At the revPBE level, cubic strontium titanium oxide (Pm$\bar{3}$m, No. 221) (under 2 GPa pressure) shows an electron effective mass m* of 0.60 m_0. In the lab, SrTiO3 (Pm-3m) shows an electron mass of 1.5 mₑ (a cyclotron mass, at a low temperature, by quantum oscillations, on electron-doped single crystals). According to r²SCAN, tetragonal barium peroxide (+3% uniaxial deformation along [110]) has an electron effective mass m* of 0.58 m_0. According to PET-MAD-S 1.6+D3(BJ) (machine-learned potential), Zn6SeSTe4 (C222) has a formation energy from the elements of -0.7 eV atom⁻¹. According to GGA-PBEsol, rock-salt sodium iodide has a calculated VBM–CBM gap of 3.6 eV. Measurements on it find a band gap of 5.9 eV (300 K, Tl-activated scintillator). According to WC, Ag3AsS3 (R3c) has a calculated VBM–CBM gap of 0.8 eV. Measurements on it find a band gap of 1.85 eV (proustite, powder, diffuse reflectance spectroscopy). At the GFN1-xTB (tight binding) level, NbMoS2Se2 (P-6m2) shows a V/N of 18 Å3/atom. According to GGA-PBEsol, Ge2SSe (R-3m) has a polycrystalline shear modulus in the Voigt-Reuss-Hill approximation of 50.81 GPa, a Hill-averaged Young's modulus of 122.3 GPa, a second-order elastic constant C$_{11}$ of 132.6 GPa, a second-order elastic constant C$_{12}$ of 28.25 GPa, a second-order elastic constant C$_{13}$ of 46.07 GPa and a second-order elastic constant C$_{33}$ of 113.0 GPa. At the LAK level, SnGe (I-4m2) shows a density of electronic states g(E) within roughly 0.2 eV on either side of the Fermi level of 0.422 states/eV per atom and a Fermi velocity averaged over the Fermi surface of 12.47 10⁵ m/s. At the GGA-PBE level, Co$_5$NiTi$_4$ (P4/mmm, No. 123) (+0.8% uniaxial deformation along [100]) shows a longitudinal stress in uniaxial tension (+) or compression (−) of 1.014 GPa. According to AM05, ringwoodite (magnesium orthosilicate) has a V/N of 10 Å3/atom. In the lab, Mg2SiO4 (Fd-3m) shows a volume of 9.36 Å³/atom (diffraction). According to WC, TiMoCoAl (Pmmm) (+3% biaxial strain in the (010) plane, other dimensions held) has a density of electronic states g(E) within roughly 0.2 eV on either side of the Fermi level of 1.148 states/eV per atom, a Fermi velocity averaged over the Fermi surface of 2.897 10⁵ m/s, an E$_{strained}$ − E$_{unstrained}$ of 29.28 meV per atom and an average in-plane stress (tensile positive) of 10.97 GPa. According to GGA-PBEsol, TiIrCo2Si4 (Pm) (at 16 GPa) has a density of electronic states g(E) within roughly 0.2 eV on either side of the Fermi level of 0.654 states/eV per atom. At the PBE+D3(BJ) level, zinc silicon nitride (ZnSiN$_2$) (R$\bar{3}$m, No. 166) shows a second-order elastic constant C$_{13}$ of 101.8 GPa, a second-order elastic constant C$_{33}$ of 534.5 GPa, a second-order elastic constant C$_{44}$ of 87.79 GPa, a polycrystalline Poisson's ratio ν (Hill average) of 0.257, a longitudinal sound velocity v$_l$ (polycrystalline) of 8.822 km s⁻¹ and a polycrystalline shear wave velocity of 5.045 km s⁻¹. According to GGA-PBE, Sn4Se5S3 (Cm) (-1% uniaxial strain along [100]) (remark: doubtful) has a directionally averaged hole effective mass (harmonic mean) of 0.740 m_0. At the PBE0 level, As$_2$Ga$_3$Sb (P3m1, No. 156) shows a calculated VBM–CBM gap of 0.7 eV. At the GGA-PBEsol level, CdTe$_4$Zn$_3$ (P$\bar{4}$3m, No. 215) (remark: doubtful) shows an average electronic part of the relative permittivity of 9.264 and a static refractive index n(0) averaged over directions of 3.044. According to r²SCAN, cinnabar-type mercuric telluride has a calculated VBM–CBM gap of 0.9 eV. Experimentally, HgTe (F-43m) has a band gap of 0 eV (a semimetal, at an unstated temperature). According to r²SCAN, C$_3$GeSi$_3$Sn (Cm, No. 8) (ε$_{biax}$ = +0.75% in the (001) plane) has a density of electronic states g(E) within roughly 0.2 eV on either side of the Fermi level of 0.048 states/eV per atom, an E$_{strained}$ − E$_{unstrained}$ of 1.485 meV per atom and an average in-plane stress (tensile positive) of 2.333 GPa. At the PBEsol+D3(BJ) level, Al$_5$InN$_6$ (Cm, No. 8) (-1.5% [100] uniaxial strain, lateral dimensions fixed) shows a directionally averaged hole effective mass (harmonic mean) of 0.876 m_0. According to GGA-PBEsol, Ba$_2$LaO$_6$Ta (R$\bar{3}$, No. 148) has a ρ$_{calc}$ of 7.232 g cm⁻³, an avg. NN distance r$_{NN}$ of 2.172 Å, a lattice parameter a of 6.120 Å, a unit-cell parameter c of 14.66 Å and a ⟨d$_{NN}$⟩ (La site, 6-fold coordination) of 2.368 Å. According to GGA-PBEsol, erbium monosulfide (ErS) (P6$_3$/mmc, No. 194) has a magnetization M of 1.1 μB per atom. At the r²SCAN level, CrN$_2$V (P4/mmm, No. 123) shows a magnetization M of 0.8 μB per atom. According to PBEsol+SOC, PbGe3 (P3m1) (on the lattice of SnGe3) has a calculated VBM–CBM gap of 0.0 eV. According to GGA-PBE, CrO$_2$Pt (C2/m, No. 12) (+3% uniaxial deformation along [001]) has a density of electronic states g(E) within roughly 0.4 eV on either side of the Fermi level of 0.222 states/eV per atom, a maximum site-projected spin moment of 2.652 μ_B, an E$_{strained}$ − E$_{unstrained}$ of 11.03 meV per atom and a longitudinal stress in uniaxial tension (+) or compression (−) of 10.92 GPa. At the SevenNet-0 (machine-learned potential) level, O$_4$RuTa (Pmn2$_1$, No. 31) (remark: without LO-TO splitting) shows a top zone-centre optical mode of 700 cm⁻¹. According to GGA-PBEsol, SrMnCO2 (Pmmm) ([100] axis strained uniaxially by +2%) has a magnetization M of 0.0 μB per atom. At the r²SCAN level, TiMoNi2Si4 (P2/m) shows a density of electronic states g(E) within roughly 0.2 eV on either side of the Fermi level of 0.467 states/eV per atom. According to PET-OMAD-S (machine-learned potential), cubic tin monotelluride has a bulk modulus B$_0$ of 44 GPa. In the lab, SnTe (Fm-3m) shows a bulk modulus of 37.8 GPa (isotropic average of measured elastic constants). At the SCAN level, PdTi$_2$Zn (P4/mmm, No. 123) shows a density of electronic states g(E) within roughly 0.2 eV on either side of the Fermi level of 0.955 states/eV per atom and a Fermi velocity averaged over the Fermi surface of 2.971 10⁵ m/s. At the HSE level, a 2D sheet of Hf$_2$SSe$_4$Te$_3$Zr$_2$ (uniaxial ε = +1% along the shortest lattice translation) (remark: doubtful: the step to a band edge, which was taken from another method's bands, may not hold here) shows a calculated smallest valence-to-conduction band gap at the same k-point of 0.179 eV. According to r²SCAN, As$_3$In$_6$PSb$_2$ (Pmm2, No. 25) (remark: doubtful: the gap is so narrow that the bands may be crossed or inverted) has a calculated VBM–CBM gap of 0.1 eV. At the MACE-MPA-0+D3(BJ) (machine-learned potential) level, aluminum oxide chloride (AlOCl) (Pmmn, No. 59) shows a V/N of 15 Å3/atom. When it is measured, the volume is 16.71 Å³/atom (diffraction).